{"formula": "ScIr6AsP3", "sg": "P-6", "xc": "MACE-MPA-0 (machine-learned potential)", "remark": "without LO-TO splitting", "ω_max(Γ) [1/cm]": 455}
{"formula": "Al₃P₂As", "sg": "Pmm2", "xc": "PBE", "remark": "without LO-TO splitting", "ω_max(Γ) [1/cm]": 439}
{"formula": "B1 NbC", "case": "external pressure of 3 GPa", "xc": "PET-MAD-S 1.6 (machine-learned potential)", "remark": "without LO-TO splitting", "ω_max(Γ) [1/cm]": 421, "measured": "NbC (Fm-3m) at ambient pressure: zone-centre TO phonon = 17 THz, or 567 cm⁻¹ (zone-centre optical mode, TO and LO not distinguished)"}
{"formula": "rock-salt InN", "sg": "Fm-3m", "case": "at 3 GPa", "xc": "PBEsol", "remark": "without LO-TO splitting", "ω_max(Γ) [1/cm]": 295, "measured": "InN (F-43m): highest zone-centre phonon = 457 cm⁻¹ (film, Raman scattering)"}
{"formula": "HfTi₃CN₃", "sg": "Amm2", "xc": "PET-OMat-S (machine-learned potential)", "remark": "without LO-TO splitting", "ω_max(Γ) [1/cm]": 677}
{"formula": "Ta₃Hf₃C₂N", "sg": "P3", "xc": "SevenNet-l3i5 (machine-learned potential)", "remark": "without LO-TO splitting", "ω_max(Γ) [1/cm]": 495}
{"formula": "HfGeSi₄N₈", "sg": "F-43m", "xc": "GFN1-xTB (tight binding)", "remark": "without LO-TO splitting", "ω_max(Γ) [1/cm]": 868}
{"formula": "YbMg₂SbBi", "sg": "P3m1", "case": "under uniaxial strain of -2.25% in the [0001] direction, other dimensions fixed", "xc": "SevenNet-l3i5 (machine-learned potential)", "remark": "without LO-TO splitting", "ω_max(Γ) [1/cm]": 214}
{"formula": "GeSi₈C", "sg": "Imm2", "xc": "GFN1-xTB (tight binding)", "remark": "without LO-TO splitting", "ω_max(Γ) [1/cm]": 492}
{"formula": "TaVO₅", "sg": "I4mm", "case": "at the lattice parameters of TaNbO₅", "xc": "PET-MAD-S 1.6 (machine-learned potential)", "remark": "without LO-TO splitting", "ω_max(Γ) [1/cm]": 881}
{"formula": "ThO₂", "sg": "Fm-3m", "case": "+1% (001) biaxial strain", "xc": "PBEsol+D3(BJ)-ATM", "remark": "without LO-TO splitting", "ω_max(Γ) [1/cm]": 465, "measured": "ThO2 (Fm-3m): highest zone-centre phonon = 466 cm⁻¹ (by Raman spectroscopy, on a single crystal)"}
{"formula": "Cd2SeTe", "sg": "P3m1", "case": "+1.5% biaxial strain in the (0001) plane", "xc": "bond-order (force field)", "remark": "without LO-TO splitting", "ω_max(Γ) [1/cm]": 211}
{"formula": "Rb₃K₃Ag₂O₂", "sg": "P4mm", "xc": "PBE+D4", "remark": "without LO-TO splitting", "ω_max(Γ) [1/cm]": 278}
{"formula": "Sn₂GeSi", "sg": "Pmm2", "xc": "LDA", "remark": "without LO-TO splitting", "ω_max(Γ) [1/cm]": 343}
{"formula": "La₂YLuO₆", "sg": "P3m1", "xc": "PBE", "remark": "without LO-TO splitting", "ω_max(Γ) [1/cm]": 526}
{"formula": "zinc-blende ZnSe", "sg": "F-43m", "xc": "PBE+D3(BJ)", "remark": "without LO-TO splitting", "ω_max(Γ) [1/cm]": 211, "measured": "highest zone-centre phonon = 207 cm⁻¹ (zincblende, Raman scattering)"}